Computed values

trigonal CoFeMn in P3m1, no. 156; PBEsol; total magnetic moment per atom: 0.05 μ_B/atom
orthorhombic MoCrW2O12 in Amm2, no. 38; PBEsol; D_calc: 5.402 g/cc; average nearest-neighbor distance: 1.769 Å; unit-cell parameter a: 7.378 Å; unit-cell parameter b: 7.425 Å; lattice constant c: 7.942 Å; average distance from Mo to its 5 nearest neighbors: 1.859 Å
orthorhombic Pt2ThSi2 in Immm, no. 71, under -1.2% of biaxial strain in the (100) plane; PBEsol; electronic density of states near the Fermi level (within about 0.4 eV): 0.513 states/eV per atom
BaZnO2 in P3121; HSE06@PBE; theoretical direct band gap: 4.061 eV
orthorhombic ordered YHfZr1.5Ti0.5 in Fmm2, no. 42; PET-OMat-S (machine-learned potential); bulk modulus: 73 GPa
monoclinic Mn2HfTa3Sb2 in Pm, no. 6; PBEsol; electronic density of states near the Fermi level (within about 0.4 eV): 0.705 states/eV per atom; spin polarization near the Fermi level: 3.58 %; maximum atom-resolved spin moment: 1.920 μB
W2MoReSe8 in Pmm2, Cl substituting for Se (site 1 of 4), 1 in 16; PET-OMat-S (machine-learned potential) (remark: doubtful: it includes the strain energy of another functional's geometry); ΔE_sub: 0.54 eV
NaCl-type chromium monotelluride(001) surface, 11.4 Å film; BLYP; electronic density of states near the Fermi level (within about 0.2 eV): 0.531 states/eV per atom; spin polarization near the Fermi level: 96.51 %; maximum atom-resolved spin moment: 3.801 μB
rhombohedral Sn2KRbO3 in R-3m, no. 166; SCAN (remark: doubtful: the cell and its end members may not have kept one structure); ΔE_mix vs. R-3m K2Sn2O3 and R-3m Rb2Sn2O3: 5.597 meV per atom
trigonal MoSSe in P3m1, no. 156, In-for-Mo substitution (site 1 of 4), 1 in 12; PBE+D3(BJ); unit-cell parameter a: 3.238 Å; lattice constant c: 24.83 Å; average distance from the impurity site to the 6 nearest atoms: 2.720 Å; relative variation of the volume per atom: 1.892 %
orthorhombic NbW2VS8 in Pmm2, no. 25, P-for-S substitution (site 3 of 4), 1 in 16; vdW-DF; electronic density of states near the Fermi level (within about 0.4 eV): 0.389 states/eV per atom; spin polarization near the Fermi level: -16.41 %; total spin moment ms of the cell: 3.089 μB; maximum atom-resolved spin moment: 1.059 μB
monoclinic gallium oxide(100) surface, 11.9 Å film; PBE; ionization potential: 7.13 eV
α-quartz germanium dioxide(0001) surface, 7.7 Å film; PBE+D3(BJ) (remark: doubtful: it includes the strain energy of another functional's geometry); surface formation energy: 0.93 J m⁻²
rhombohedral PdPtK4 in R-3m, no. 166; vdW-DF (remark: doubtful); effective mass of electrons: 0.41 m_e
1T-hafnium disulfide, two-dimensional structure, 1 layer; rVV10; cleavage energy Ecl: 0.37 J m⁻²
CoPtSi2, (010) film, about 12 Å thick (on the ordered crystal's own axes); vdW-DF-cx; electronic density of states near the Fermi level (within about 0.2 eV): 0.310 states/eV per atom
orthorhombic Sn2Li7(110) surface in Cmmm, no. 65, 11.9 Å film; r2SCAN; electron work function: 3.77 eV
monoclinic ordered W0.875Mo0.125 in C2/m, no. 12, Ta-for-W substitution (site 3 of 4), 1 in 21; PBEsol; ΔE_sub: -0.50 eV
SnSi3C4 in P-43m; r2SCAN; effective mass of electrons: 0.50 m_e
orthorhombic iron ditelluride(010) surface, 12.3 Å film; PBEsol (remark: doubtful); surface formation energy: 1.09 J m⁻²
AgCrSe2 in R3m, under +1% of biaxial strain in the (0001) plane; PBE; maximum atom-resolved spin moment: 2.855 μB [measured: unstrained AgCrSe2 (layered R3m, ordered Ag): ordered moment = 2.58 μB (for Cr, 1.5 K, neutron powder diffraction)]
ZrTa4C5 in R-3m, N substituting for C (site 2 of 3), 1 in 20; r2SCAN; unit-cell parameter a: 3.185 Å; lattice constant c: 38.99 Å; average distance from the impurity site to the 6 nearest atoms: 2.295 Å; relative variation of the volume per atom: -0.276 %
cesium silver antimony chloride double perovskite in Fm-3m, no. 225; PBEsol; εs: 13.1
orthorhombic tantalum pentoxide in Pbam, no. 55, As-for-O substitution (site 1 of 3), 1 in 20; PBEsol; total spin moment ms of the cell: 1.003 μB; maximum atom-resolved spin moment: 0.372 μB
tetragonal PtW(101) surface in P4/mmm, no. 123, 11.4 Å film; PBE; average nearest-neighbor distance: 2.708 Å; extent of the slab's atomic coordinates along the surface normal: 9.104 Å; shortest nearest-neighbor distance: 2.675 Å
1T-SnSSe, two-dimensional structure, 2 layers; SevenNet-0+D3(BJ) (machine-learned potential); cleavage energy Ecl: 0.33 J m⁻²
HfSiO4 in P21/c; SevenNet-l3i5 (machine-learned potential); formation energy per atom: -2.95 eV per atom [measured: HfSiO4 (I41/amd): formation enthalpy = -2050 kJ/mol (powder, 298 K, drop solution calorimetry)]
rhombohedral PtKCsCl3Br3(11-20) surface in R3m, no. 160, 7.5 Å film; PBE; surface formation energy: 0.07 J m⁻²
monoclinic ordered MoSe0.5S1.5 in Cm, no. 8, two-dimensional structure, 2 layers; HSE06@PBE (remark: doubtful); ionization potential: 5.46 eV
Mo2S2SeTe in P3m1, neutral S vacancy (site 2 of 2), 24-atom cell, from the pure elements; LDA; formation energy E_f: 4.04 eV
trigonal ordered CdSe0.5Te0.5(11-20) surface in P3m1, no. 156, 4.5 Å film; r2SCAN; E_vac − E_CBM: 3.46 eV
trigonal Si5C(11-20) surface in P3m1, no. 156, 7.2 Å film; PW91; electron work function: 4.91 eV